First-principles data

According to WC, rhombohedral TaNbCo$_3$Cu (space group R3m) has a computed band gap of 0.00 eV.
According to r2SCAN, Fe2Co (space group P-3m1) (-2.4% biaxial strain in the (0001) plane) has a magnetic moment of 2.43 μB per atom.
At the MACE-MPA-0 (machine-learned potential) level, RbNa2Bi (space group Pmmn) (remark: without LO-TO splitting) shows a highest zone-center phonon of 168 cm⁻¹.
At the SevenNet-0 (machine-learned potential) level, rhombohedral W$_2$Mn$_3$Co (space group R$\bar{3}$m) shows a lowest optical phonon at the zone centre (negative if imaginary) of 65.95 cm⁻¹.
According to r2SCAN, monoclinic K$_2$TiBr$_4$I$_2$ (space group C2/m) (remark: doubtful) has a hole mass (harmonic mean over directions) of 1.332 m_e.
According to PBEsol+DMFT, trigonal Fe$_2$O (space group P$\bar{3}$m1) has a largest lasting moment of a d shell in the paramagnet of 3.089 μB and a largest instantaneous moment of a d shell of 3.235 μB.
At the HLE17 level, rhombohedral Ag$_3$Mn$_3$VS$_8$ (space group R$\bar{3}$m) shows a computed band gap of 0.00 eV.
At the MACE-MPA-0 (machine-learned potential) level, Ta4Co7Ag (space group R-3m) shows a formation energy of -0.05 eV per atom.
According to r2SCAN, Hf3C2N (space group P-3m1) has a lowest optical phonon at the zone centre (negative if imaginary) of 100.4 cm⁻¹.
At the PBEsol level, orthorhombic Sr$_3$GeH$_2$ (space group Cmcm) shows a computed band gap of 0.26 eV.
At the PET-OMAD-S (machine-learned potential) level, SiC (space group P3m1) (-1% uniaxial strain along [1-100]) shows a volume of 10.3 Å³ per atom. Experimentally, unstrained SiC (R3m) has a volume of 10.33 Å³/atom (diffraction).
According to mBJ, tetragonal Na$_2$TlNbO$_4$ (space group I$\bar{4}$2m) (+1% isotropic strain within the (110) plane) has a hole mass (harmonic mean over directions) of 2.277 m_e.
According to r2SCAN, orthorhombic Sr$_3$Zn$_2$Sn$_2$ (space group Immm) (-3% isotropic strain within the (001) plane) has a lattice constant a of 4.463 Å, a lattice constant b of 4.740 Å, a lattice constant c of 19.77 Å, a density of 5.011 g/cm³, a mean distance to the nearest neighbour of 2.924 Å and a shortest distance from Zn to its first shell of neighbours of 2.470 Å.
According to HSE06+D3, urea (CH$_4$N$_2$O) (space group P$\bar{4}$2$_1$m) has a computed smallest direct gap of 6.692 eV and a hole mass (harmonic mean over directions) of 4.707 m_e. When it is measured, the optical gap is 6.18 eV (optical data).
According to MACE-MPA-0 (machine-learned potential), hexagonal Y$_2$HfTiZn$_{12}$ (space group P$\bar{6}$m2) has a volume of 17.0 Å³ per atom.
At the SevenNet-l3i5 (machine-learned potential) level, cubic Sc$_2$AsSb (space group Fd$\bar{3}$m) shows a transverse speed of sound in a polycrystal of 2.347 km/s and an elastic Debye temperature of 275.4 K.
According to HSE06, tetragonal BaMoS$_4$ (space group I4$_1$/a) (+0.8% isotropic strain within the (001) plane) has a lattice constant a of 6.508 Å, a lattice constant c of 16.34 Å, a density of 3.470 g/cm³, a mean distance to the nearest neighbour of 2.356 Å, a shortest distance from S to its first shell of neighbours of 2.175 Å and a longest distance from S to its first shell of neighbours of 2.175 Å.
At the PBEsol level, monoclinic MgZn$_3$TeSe$_3$ (space group Cm) shows a formation energy of -0.69 eV per atom.
According to PBEsol, tetragonal MnFeHfGe$_2$ (space group I$\bar{4}$m2) has a lowest optical phonon at the zone centre (negative if imaginary) of 101.0 cm⁻¹.
At the MGGAC level, rhombohedral K$_2$CdSnI$_6$ (space group R3) (-2% isotropic strain within the (0001) plane) shows a hole mass (harmonic mean over directions) of 0.795 m_e.
According to r2SCAN, Au2GeSe3 (space group Cc) has a mean distance from the Au site to its 4 nearest neighbours of 2.680 Å.
According to r2SCAN+D3(BJ), orthorhombic La$_6$GeBi$_2$ (space group Amm2) has a density of states within about 0.2 eV of the Fermi level of 1.028 states/eV per atom.
At the PBEsol level, triclinic UNi$_2$P$_2$O$_{10}$ (space group P$\bar{1}$) shows a volume of 12.2 Å³ per atom.
At the PET-OMat-S (machine-learned potential) level, trigonal Co$_2$Al$_2$Sn (space group P$\bar{3}$m1) shows a formation energy of -0.28 eV per atom.